At the DFT (r2SCAN) level, neutral interstitial hydrogen in inverse perovskite Rb3AuO (simulation box of 40 atoms) shows a maximum change in position of a host atom of 0.798 Å.
At the DFT-PBEsol level, an orthorhombic ordered Hg0.5Zn0.5S(010) slab (space group Pmc2_1) (thickness t = 6.9 Å) shows an ionization energy of 5.7 eV.
At the DFT (r2SCAN) level, the (100) surface of CuInTe2 (space group Pmn21) (6.6 Å film) shows an electron affinity (EA) of 4.2 eV.
At the r²SCAN+rVV10 level, Ti12Cu3Ni (space group I4/mmm) shows a volume per atom of 15 Å^3/atom.
According to DFT-PBEsol, a tungsten atom occupying a niobium lattice site in trigonal NbGe2 (space group P3_212) (sublattice concentration 1/9) has a substitution energy E_sub of 1.4 eV.
At the DFT (r2SCAN) level, monoclinic Na2PuCl6 (space group C2/m) (remark: doubtful: the run may have ended in a false, metastable or unconverged electronic or spin state) shows a formation energy of -2.1 eV per atom.
According to r²SCAN+D3(BJ), Ga2TeSe (space group P3m1) has a conduction-band effective mass of 0.14 m₀.
At the SevenNet-0 (machine-learned potential) level, hexagonal Co2Ni2InSb (space group P-6m2) (remark: not the ground state; without LO-TO splitting) shows an ω_max(Γ) of 212 cm⁻¹.
At the DFT (r2SCAN) level, a slab cut parallel to the (101) plane of Pt4AgCu5 (~8 Å slab cut parallel to {501} of the tetragonal parent structure, with Co occupying the outermost Cu sites) shows an electron work function of 4.8 eV.
According to MGGAC, a tetragonal Ta5Mo4(101) slab (space group I4/mmm) (thickness t = 12.1 Å) has a density of electronic states g(E) within roughly 0.2 eV on either side of the Fermi level of 0.785 states/eV per atom.
According to DFT (LDA), an iron atom occupying a rhodium lattice site in full-Heusler LiRhGa2 (sublattice concentration 1/8) has a substitution energy E_sub of 1.3 eV.
At the DFT-PBEsol level, orthorhombic FeNiB (space group Ima2) shows a mean nearest-neighbour (NN) distance of nickel for a coordination number of 15 of 2.461 Å.
According to DFT (r2SCAN), Mg substituting for Li in LiIrF6 (space group R-3) (1 in 4) has a total magnetization of the cell of 7 Bohr magnetons and a maximum atom-resolved spin moment of 1.038 Bohr magnetons.
According to HSE06+D3, a nanosheet of monoclinic Bi2Sb4S3Te6 (space group Cm) (number of layers: 2) has an ionization energy of 5.3 eV.
At the PBE0-1/3 level, an iodine atom occupying a tellurium lattice site (site 3 of 3) in monoclinic Cu2SiTe3 (space group Cc) (sublattice concentration 1/18) (remark: doubtful: a hybrid seldom loses a moment, so this one has probably kept a false state from its start) shows a calculated maximum gap around the Fermi energy of 0.751 eV, a calculated occupied-unoccupied gap of 0.000 eV, a total magnetization of the cell of 0.000 Bohr magnetons and a maximum atom-resolved spin moment of 0.000 Bohr magnetons.
At the DFT (r2SCAN) level, a nickel atom occupying a ruthenium lattice site (site 1 of 3) in monoclinic Sc6Ru5Fe (space group C2/m) (sublattice concentration 1/10) (remark: doubtful: the cells may be in different spin or electronic states, so their differences needn't come from the stated change) shows a unit cell dimension a of 7.895 Å, a cell length b of 13.45 Å and a c of 4.522 Å.
At the DFT (r2SCAN) level, monoclinic ordered Ta0.25Nb0.75As0.25P0.75 (space group Cm) shows a unit cell dimension a of 15.30 Å, a cell length b of 3.373 Å and a c of 12.00 Å.
According to r²SCAN+SOC, a tetragonal TiRhPtAu(100) slab (space group I-4m2) (thickness t = 7.9 Å) (remark: doubtful: it includes the strain energy of another functional's geometry) has a specific surface energy of 2.2 J/m².
According to DFT (r2SCAN), a copper atom occupying an iron lattice site in tetragonal FeIr7 (space group I4/mmm) (sublattice concentration 1/4) (remark: doubtful: it includes the strain energy of another functional's geometry) has a substitution energy E_sub of 0.8 eV.
According to DFT-PBEsol, the (001) surface of MnCoPt2Ni2 (space group P2/m) (12.7 Å film) has a density of electronic states g(E) within roughly 0.2 eV on either side of the Fermi level of 1.090 states/eV per atom, a DOS spin polarization near EF of -8.26 % and a maximum atom-resolved spin moment of 3.300 Bohr magnetons.
According to DFT (r2SCAN), chalcopyrite CuInSe2 (space group I-42d) has a volume per atom of 25 Å^3/atom. Experiment gives it a volume of 24.24 Å³/atom (diffraction).
According to WC, LaPd4Sn2 (space group I4/mcm) (remark: doubtful: it includes the strain energy of another functional's geometry) has a formation energy of -0.7 eV per atom.
At the r²SCAN+rVV10 level, a monoclinic MnBiS2Br(100) slab (space group C2/m) (thickness t = 18.7 Å) (remark: not the ground state) shows a maximum atom-resolved spin moment of 4.572 Bohr magnetons.
According to GAM, a nanosheet of monoclinic Sn2PtS6 (space group C2/m) (1 ML) has a calculated minimum direct band gap of 2.103 eV.